Calculated properties

| Compound | Symmetry | System | Theory | Remark | Result | measured |
|---|---|---|---|---|---|---|
| tetragonal KAlSiO4 | I-4, No. 82 | (001)-plane biaxial strain: -1% | hybrid DFT (HSE06) | - | calculated E_g^dir 6.464 eV; median optical excitation energy 15.34 eV; E_strain 1.183 meV per atom; ⟨σ_∥⟩ (tension positive) -1.028 GPa | - |
| orthorhombic gold silicide AuSi2 | Pbca, No. 61 | [100]–[001] shear strain: +3% | DFT (r2SCAN) | - | calculated energy band gap 0.0 eV | - |
| tetragonal titanium tantalum ruthenium silicide TiTaRu2Si4 | P4mm, No. 99 | - | hybrid DFT (HSE06) | doubtful: it includes the strain energy of another functional's geometry | formation energy per atom -0.5 eV atom⁻¹ | - |
| tetragonal MgHgGe2P4 | I-4, No. 82 | -1.2% axial strain in the [001] direction | SevenNet-0+D3(BJ) (machine-learned potential) | - | cell volume per atom 22 Å3/atom | - |
| tetragonal manganese nitride MnN | I4/mmm, No. 139 | +2% biaxial strain parallel to (001), zero out-of-plane strain | hybrid DFT (HSE06) | - | electronic density of states near the Fermi level (within about 0.4 eV) 0.201 states/eV per atom; maximum site-projected spin moment 3.612 μB | unstrained MnN (theta-MnN, tetragonally distorted NaCl type, I4/mmm): ordered moment = 3.3 μB (for Mn, 300 K, neutron powder diffraction) |
| Y2W | I4/mmm | - | SevenNet-0 (machine-learned potential) | without LO-TO splitting | maximum zone-center phonon frequency (no LO-TO splitting) 182 cm⁻¹ | - |
| Hg3PI3 | Pm | - | DFT (PBEsol) | - | formation energy per atom -0.3 eV atom⁻¹ | - |
| orthorhombic CH4N2Te | P21212, No. 18 | - | r2SCAN+D3(BJ) | - | cell volume per atom 14 Å3/atom | - |